DFT results

monoclinic CaYAu<sub>2</sub>Li<sub>2</sub> [Cm, #8] by r2SCAN → a-axis length 8.834 Å, unit-cell parameter b 7.527 Å, lattice parameter c 4.438 Å, D<sub>calc</sub> 7.017 g/cm^3, mean distance to the closest neighbouring atom 2.761 Å, mean interatomic distance between calcium and its 12 nearest neighbouring atoms 3.209 Å
BeZnHg4Se4Te2 [Cm, monoclinic], at 4 GPa by PBEsol → a-axis length 7.177 Å, unit-cell parameter b 12.39 Å, lattice parameter c 6.799 Å, D<sub>calc</sub> 7.952 g/cm^3, mean distance to the closest neighbouring atom 2.414 Å, mean Be-site bond distance (CN = 4) 2.206 Å
orthorhombic SiC [Imm2, #44], at 4 GPa by r2SCAN → a-axis length 3.050 Å, unit-cell parameter b 5.606 Å, lattice parameter c 5.175 Å, D<sub>calc</sub> 3.010 g/cm^3, mean distance to the closest neighbouring atom 1.742 Å, shortest C–neighbor distance in the first coordination shell 1.617 Å; vs experiment: SiC (4H, P63mc) at ambient pressure: density 3.16 g/cm³
rhombohedral B<sub>4</sub>N<sub>2</sub>PAs [R3m, #160], uniaxial strain ∥ [0001]: -1% by HSE06 → a-axis length 2.959 Å, lattice parameter c 28.67 Å, D<sub>calc</sub> 4.061 g/cm^3, mean distance to the closest neighbouring atom 1.700 Å, shortest As–neighbor distance in the first coordination shell 1.896 Å, longest center-to-vertex distance in the As coordination polyhedron 2.036 Å
RuP [Cmcm] by PBEsol → a-axis length 3.545 Å, unit-cell parameter b 7.661 Å, lattice parameter c 4.369 Å, D<sub>calc</sub> 7.392 g/cm^3, mean distance to the closest neighbouring atom 2.272 Å; vs experiment: RuP (Pnma): density 8.194 g/cm³ (x-ray)
tetragonal Y<sub>2</sub>IrAuC [P4/mmm, #123] by r2SCAN → a-axis length 5.010 Å, lattice parameter c 3.835 Å, D<sub>calc</sub> 9.989 g/cm^3, mean distance to the closest neighbouring atom 2.400 Å, mean interatomic distance between gold and its 22 nearest neighbouring atoms 3.605 Å
tetragonal Mg<sub>2</sub>YPd<sub>3</sub> [P4/mmm, #123] by r2SCAN → a-axis length 3.327 Å, lattice parameter c 9.604 Å, D<sub>calc</sub> 7.134 g/cm^3, mean distance to the closest neighbouring atom 2.818 Å
cubic Cs<sub>2</sub>LiAlCl<sub>6</sub> [Fm-3m, #225], at 1.5 GPa by r2SCAN → a-axis length 9.924 Å, D<sub>calc</sub> 3.482 g/cm^3, mean distance to the closest neighbouring atom 2.604 Å, shortest Li–neighbor distance in the first coordination shell 2.620 Å, longest center-to-vertex distance in the Li coordination polyhedron 2.620 Å, relative volume variation -5.046 %
orthorhombic CoB [Pnma, #62], (001) biaxial strain, ε = -1.6% by r2SCAN → a-axis length 5.032 Å, unit-cell parameter b 2.996 Å, lattice parameter c 3.935 Å, D<sub>calc</sub> 7.809 g/cm^3, mean distance to the closest neighbouring atom 1.939 Å, shortest B–neighbor distance in the first coordination shell 1.822 Å; vs experiment: CoB (Pnma): a = 5.25, b = 3.042, c = 3.956 Å (powder X-ray diffraction, on the paper's own axes); unstrained CoB (Pnma): density 7.25 g/cm³ (291 K)
monoclinic AgInSe<sub>2</sub>O<sub>8</sub> [C2/m, #12] by HSE06 → a-axis length 8.635 Å, unit-cell parameter b 5.601 Å, lattice parameter c 7.755 Å, D<sub>calc</sub> 4.509 g/cm^3, mean distance to the closest neighbouring atom 1.728 Å, conventional unit-cell parameter β 87.23 degrees
rhombohedral Hg<sub>7</sub>S<sub>2</sub>Se<sub>2</sub>Te<sub>3</sub> [R3m, #160] by PBEsol → a-axis length 4.399 Å, lattice parameter c 75.61 Å, D<sub>calc</sub> 7.899 g/cm^3, mean distance to the closest neighbouring atom 2.648 Å
monoclinic InAl<sub>3</sub>P<sub>2</sub>Sb<sub>2</sub> [Cm, #8], (001) biaxial strain, ε = +2% by HSE06 → a-axis length 14.03 Å, unit-cell parameter b 4.274 Å, lattice parameter c 7.165 Å, D<sub>calc</sub> 3.945 g/cm^3, mean distance to the closest neighbouring atom 2.483 Å, shortest Al–neighbor distance in the first coordination shell 2.389 Å
orthorhombic HfMoPt<sub>4</sub> [Pmmm, #47] by PBEsol → a-axis length 2.850 Å, unit-cell parameter b 3.874 Å, lattice parameter c 8.498 Å, D<sub>calc</sub> 18.67 g/cm^3, mean distance to the closest neighbouring atom 2.760 Å
tetragonal CaLa<sub>2</sub>Ga<sub>3</sub> [P4/mmm, #123], uniaxial strain ∥ [001]: -1.2% by r2SCAN → a-axis length 3.729 Å, lattice parameter c 11.20 Å, D<sub>calc</sub> 5.620 g/cm^3, mean distance to the closest neighbouring atom 3.210 Å, shortest Ca–neighbor distance in the first coordination shell 3.151 Å, longest center-to-vertex distance in the Ca coordination polyhedron 3.151 Å
Ca4BiTe2Br [I4/mmm], at 0.5 GPa by HSE06 → a-axis length 6.318 Å, lattice parameter c 12.81 Å, D<sub>calc</sub> 4.574 g/cm^3, mean distance to the closest neighbouring atom 3.135 Å, shortest Br–neighbor distance in the first coordination shell 3.159 Å, longest center-to-vertex distance in the Br coordination polyhedron 3.314 Å
rhombohedral Ni<sub>6</sub>In<sub>5</sub>Sn [R32, #155] by r2SCAN → a-axis length 6.884 Å, lattice parameter c 15.14 Å, D<sub>calc</sub> 8.379 g/cm^3, mean distance to the closest neighbouring atom 2.559 Å, shortest Sn–neighbor distance in the first coordination shell 2.583 Å, longest center-to-vertex distance in the Sn coordination polyhedron 2.583 Å
trigonal KNaPH [P3m1, #156] by r2SCAN → a-axis length 4.967 Å, lattice parameter c 4.318 Å, D<sub>calc</sub> 1.693 g/cm^3, mean distance to the closest neighbouring atom 2.178 Å
K2CdSnS4 [I-4], at 2 GPa by r2SCAN → a-axis length 7.263 Å, lattice parameter c 8.091 Å, D<sub>calc</sub> 3.405 g/cm^3, mean distance to the closest neighbouring atom 2.593 Å, shortest Cd–neighbor distance in the first coordination shell 2.513 Å, longest center-to-vertex distance in the Cd coordination polyhedron 2.513 Å; vs experiment: K2CdSnS4 (monoclinic) at ambient pressure: density 3.209 g/cm³ (calculated from lattice parameters, X-ray)
rhombohedral Pd<sub>3</sub>Cd [R-3m, #166] by r2SCAN → a-axis length 5.641 Å, lattice parameter c 6.903 Å, D<sub>calc</sub> 11.30 g/cm^3, mean distance to the closest neighbouring atom 2.819 Å, mean interatomic distance between cadmium and its 12 nearest neighbouring atoms 2.820 Å
Sn3PtS4Se2Te2 [P1] by rVV10 → a-axis length 6.706 Å, unit-cell parameter b 6.984 Å, lattice parameter c 7.750 Å, D<sub>calc</sub> 5.916 g/cm^3, mean distance to the closest neighbouring atom 2.609 Å
monoclinic BaSrCa<sub>3</sub>Te<sub>5</sub> [Cm, #8] by PBEsol → a-axis length 15.21 Å, unit-cell parameter b 4.590 Å, lattice parameter c 11.26 Å, D<sub>calc</sub> 4.776 g/cm^3, mean distance to the closest neighbouring atom 3.187 Å, conventional unit-cell parameter β 119.6 degrees
rhombohedral Hf<sub>2</sub>V<sub>3</sub>Co [R-3m, #166], uniaxial strain ∥ [11-20]: -2% by r2SCAN → a-axis length 5.088 Å, lattice parameter c 12.47 Å, D<sub>calc</sub> 10.27 g/cm^3, mean distance to the closest neighbouring atom 2.659 Å, shortest V–neighbor distance in the first coordination shell 2.497 Å, longest center-to-vertex distance in the V coordination polyhedron 2.546 Å
chalcopyrite AgGaS<sub>2</sub> [I-42d, #122], uniaxial strain ∥ [001]: -1.5% by r2SCAN → a-axis length 5.790 Å, lattice parameter c 10.24 Å, D<sub>calc</sub> 4.679 g/cm^3, mean distance to the closest neighbouring atom 2.353 Å, shortest Ag–neighbor distance in the first coordination shell 2.558 Å, longest center-to-vertex distance in the Ag coordination polyhedron 2.558 Å; vs experiment: unstrained AgGaS2 (chalcopyrite, I-42d): a = 5.755, c = 10.28 Å (298 K), density 4.72 g/cm³ (X-ray)
monoclinic InSbS<sub>4</sub> [P2/m, #10], uniaxial strain ∥ [010]: -1% by HSE06+D3 → a-axis length 6.049 Å, unit-cell parameter b 3.611 Å, lattice parameter c 6.380 Å, D<sub>calc</sub> 4.347 g/cm^3, mean distance to the closest neighbouring atom 2.514 Å, shortest In–neighbor distance in the first coordination shell 2.589 Å